According to HSE06@PBE, Ge substituting for Si in orthorhombic ZnSiN2 [Pna21] (1 in 8) has a theoretical widest DOS gap near the Fermi level EF of 4.514 eV and a theoretical HOMO-LUMO energy gap ΔEHL of 4.514 eV.
Measurements on WMoS2Se2 (alloy, P63/mmc) find an optical gap of 1.74 eV (nanostructure, UV-Vis absorbance). According to HSE06@PBE, WMoS2Se2 [P3m1] has a theoretical widest DOS gap near the Fermi level EF of 1.217 eV and a theoretical HOMO-LUMO energy gap ΔEHL of 1.217 eV.